First-principles data

formula  symmetry  case  functional  remark  result  experiment
AgCeGe  P6₃mc  -  PBEsol+SOC  -  maximum local spin moment 0.757 μB; magnitude of the largest atomic orbital magnetic moment 0.619 μB  ordered moment 1.6 μB (for Ce, neutron powder diffraction)
GdP5  P21/m  -  DFT-PBEsol  -  maximum local spin moment 6.968 μB  -
Mo₂TlO₂Cl₇  P-1  antimony substitutional on molybdenum (5-fold site), 1 of 8 replaced  DFT-PBEsol  doubtful: the result may have an error that comes from the set-up or the analysis  maximum local spin moment 0.424 μB  -
RuTlCs₂F₆  Fm-3m  (110) facet, 13.0 Å thick  DFT-r2SCAN  -  maximum local spin moment 0.727 μB  -
ZnCdGeO₄  I2₁2₁2₁  neutral vacant germanium site, 28-atom supercell  DFT-r2SCAN  doubtful  maximum local spin moment 0.741 μB  -
NiBa₂N₂  I4/mmm  (001) facet, 18.9 Å thick  PBEsol+SOC  -  maximum local spin moment 0.914 μB; magnitude of the largest atomic orbital magnetic moment 0.017 μB  -
VTiO₄  P2₁/m  (010) facet, 5.5 Å thick  HISS  -  maximum local spin moment 0.827 μB  -
zircon-type VYbO₄  -  -  MS-PBEl  4f levels left out; 4f moments left out  maximum local spin moment 0.000 μB  -